{"formula": "YCoBC", "sg": "P4/nmm", "xc": "DFT (r2SCAN)", "magnetic moment [μB/atom]": 0.00}
{"formula": "Na2PdTe", "sg": "Cmcm", "case": "element: Na", "xc": "PET-OMAD, harmonic (on a structure that the potential relaxed and DFT didn't)", "lowest optical phonon at Γ (negative if imaginary) by a learned potential [cm⁻¹]": 55, "highest phonon at Γ without the LO shift by a learned potential [cm⁻¹]": 228, "lowest phonon among the waves that double the cell (negative if imaginary) by a learned potential [cm⁻¹]": 30, "most imaginary phonon (negative, or 0 if there is none) by a learned potential [cm⁻¹]": 0, "top of the phonon spectrum by a learned potential [cm⁻¹]": 230, "mean phonon frequency by a learned potential [cm⁻¹]": 117}
{"formula": "ScNb2As", "sg": "Cmcm", "xc": "DFT (r2SCAN)", "formation energy [eV/atom]": -0.75}
{"formula": "Nb2MoAu2", "sg": "I4/mmm", "xc": "DFT (r2SCAN)", "formation energy [eV/atom]": -0.18}
{"formula": "Nb12Ge3Sb", "sg": "Fm-3", "xc": "DFT (r2SCAN)", "volume [Å³/atom]": 17.4}
{"formula": "Cs2S3", "sg": "Cmc2_1", "xc": "r2SCAN+rVV10", "remark": "without LO-TO splitting", "highest zone-center phonon [cm-1]": 464}
{"formula": "Cs2AuBi", "sg": "Cmcm", "case": "temperature: 600, doping: 19", "xc": "scattering in proportion to the density of states in r2SCAN", "Seebeck coefficient with 10¹⁹ electrons per cm³ at 600 K, with scattering in proportion to the density of states [μV/K]": -332, "Seebeck coefficient with 10¹⁹ holes per cm³ at 600 K, with scattering in proportion to the density of states [μV/K]": 431}
{"formula": "Ni3InGaS2", "sg": "R-3m", "xc": "DFT (r2SCAN)", "resistivity at 300 K [μΩ cm]": 25.2}
{"formula": "Zr2HS3Cl3", "sg": "P1", "xc": "r2SCAN+rVV10", "formation energy [eV/atom]": -1.64}
{"formula": "NaAlSi2O6", "sg": "P4_32_12", "xc": "DFT (r2SCAN)", "volume [Å³/atom]": 13.2, "measured": "NaAlSi2O6 (C2/c): volume = 10.06 Å³/atom (diffraction)"}
{"formula": "KSbTe2", "sg": "R-3m", "case": "temperature: 600, bands: hse06, doping: 20", "xc": "r2SCAN's bands fitted to HSE06's (with spin-orbit coupling)", "band gap of the bands used, in HSE06 with spin-orbit coupling, negative for an overlap [eV]": 1.00}
{"formula": "TaTe4", "sg": "P4/mcc", "xc": "DFT (r2SCAN)", "volume [Å³/atom]": 30.3, "measured": "TaTe4 (P4cc): volume = 28.89 Å³/atom (diffraction)"}
{"formula": "KGaS2", "sg": "R-3m", "xc": "DFT (r2SCAN)", "formation energy [eV/atom]": -1.00}
{"formula": "LiHF2", "sg": "R-3m", "xc": "r2SCAN+rVV10", "volume [Å³/atom]": 8.1}
{"formula": "Rb5BrF4", "sg": "R-3m", "xc": "DFT (r2SCAN)", "volume [Å³/atom]": 25.4}
{"formula": "BiThTe", "sg": "Cmcm", "xc": "r2SCAN+rVV10, for the best-conducting or the mean polarisation", "photon energy at which transitions between bands give an ε2 of 1 for the best-conducting or the mean polarisation [eV]": 0.44, "energy of the lowest plasmon for the best-conducting or the mean polarisation [eV]": 15.04}